crystal; space group; system; expt.; method; remark; result
hawleyite (cadmium sulfide); -; -; "CdS (P63mc): Young's modulus = 45 GPa; CdS (hexagonal, P63mc): shear modulus = 15 GPa (293 K, polycrystal average from single-crystal data), Poisson's ratio = 0.38 (polycrystal, 293 K)"; GGA-PBE; -; "arithmetic mean of the Voigt and Reuss shear moduli 17.40 GPa; E_Hill 47.12 GPa; C11 66.81 GPa; C12 47.45 GPa; C44 25.75 GPa; Voigt-Reuss-Hill Poisson ratio ν_VRH 0.354"
(0 0 1)-oriented CaGe surface; Cmcm; 3.9 Å thin film; -; r²SCAN; -; surface energy per unit area 0.8 J/m^2
Si₇Ge₆Sn; Cm; -; -; GGA-PBE; -; "cell parameter a 6.944 angstrom; b lattice parameter 4.009 angstrom; length of lattice vector c 23.06 angstrom"
Sn₂GeSSe₅; Cm; 2D sheet, 2-layer slab; -; r2SCAN+D3(BJ); doubtful; E_vac − E_CBM 5.6 eV
Ni₂GaAs; Pmn2₁; -; -; DFT-LDA; -; D(E) averaged from about 0.2 eV below to about 0.2 eV above EF 0.393 states/eV per atom
AlTaN2O; Cc; W substituting for Ta, 1 in 6; -; r²SCAN; -; "net spin magnetic moment per cell 1 Bohr magnetons; largest on-site spin moment 0.249 Bohr magnetons"
(11-20)-oriented GaBN₂ surface; P3m1; 8.6 Å thin film; -; r²SCAN; -; E_vac − E_VBM 5.4 eV
GeSi₁₁; P-4m2; neutral Va(Si) center (site 3 of 6), supercell size: 48 atoms; -; GGA-PBE; doubtful; "net spin magnetic moment per cell 0.299 Bohr magnetons; largest on-site spin moment 0.020 Bohr magnetons"
MgMnSeTe; Pm; -; -; GGA-PBEsol; -; largest on-site spin moment 4.164 Bohr magnetons
orthorhombic cesium aluminum hydride; -; -; CsAlH4 (phase not stated): formation enthalpy = -165 kJ/mol (298 K); r²SCAN; doubtful: it includes the strain energy of another functional's geometry; ΔHf -0.3 eV per atom
BiSbSeTe₂; -; 2D sheet; -; HSE; doubtful; E_vac − E_VBM 5.6 eV
In4AlGaAs6; Cm; -; -; GGA-PBEsol; -; "polycrystalline longitudinal sound velocity 4.328 km s⁻¹; S-wave velocity of the polycrystalline material 2.377 km s⁻¹; Debye temperature from elastic wave velocities 265.5 K"
TiMoCS; P-6m2; -; -; PET-OMat-S (machine-learned potential); without LO-TO splitting; highest phonon wavenumber at q = 0 (without LO–TO splitting) 642 cm^-1
(0 0 1)-oriented scheelite-type lead tungstate surface; -; 8.9 Å thin film; -; PET-OMat-S (machine-learned potential); -; surface energy per unit area 0.3 J/m^2
(0 1 0)-oriented β-LiAsSe₂ surface; -; 13.5 Å thin film; bulk LiAsSe2 (Cc): band gap = 1.11 eV (powder); HSE06+D3(BJ); -; calculated band gap 1.1 eV
Al₁₃Os₄; P-1; neutral Va(Al) center (site 4 of 7), supercell size: 34 atoms; -; r²SCAN; -; D(E) averaged from about 0.4 eV below to about 0.4 eV above EF 0.292 states/eV per atom